DFT results

1. tantalum copper silicide TaCu$_{2}$Si$_{2}$ (space group #164): r2SCAN V/N 15 Å^3/atom
2. AgAsO$_{3}$ (space group #227): r2SCAN V/N 11 Å^3/atom; vs experiment: AgAsO3 (Pca21): volume = 13.57 Å³/atom (diffraction)
3. Ba$_{4}$Ti$_{6}$O$_{13}$N (space group #139): r2SCAN V/N 13 Å^3/atom
4. RbTaTeO$_{6}$ (space group #13): HSE06 V/N 15 Å^3/atom
5. bismuth scandium oxide BiScO$_{4}$ (space group #13): r2SCAN V/N 13 Å^3/atom
6. WC-type TaC (space group #187): r2SCAN V/N 12 Å^3/atom; vs experiment: TaC (Fm-3m): volume = 11.04 Å³/atom (diffraction)
7. CsB$_{2}$C$_{4}$N (space group #38): r2SCAN+rVV10 V/N 15 Å^3/atom
8. titanium platinum zinc silicide Ti$_{7}$Pt$_{8}$ZnSi$_{8}$ (space group #216): r2SCAN V/N 17 Å^3/atom